First-principles data

SevenNet-l3i5 (machine-learned potential) gives L12 Al3Ta a volume of 15.9 Å³/atom. In experiments on Al3Ta (I4/mmm), the volume is 15.75 Å³/atom (293 K, diffraction).
r2SCAN gives AgTi2As3 (P-4m2) a volume of 17.3 Å³/atom.
HISS predicts that Na2MgGeTe4 (I-42m) has a mean electron effective mass of 0.30 m_e.
r2SCAN gives MnCuGa (P63/mmc) (+2.4% biaxial strain in the (11-20) plane, other dimensions held) a mean distance to the nearest neighbour of 2.543 Å, a shortest distance from Cu to its first shell of neighbours of 2.426 Å and a longest distance from Cu to its first shell of neighbours of 2.839 Å.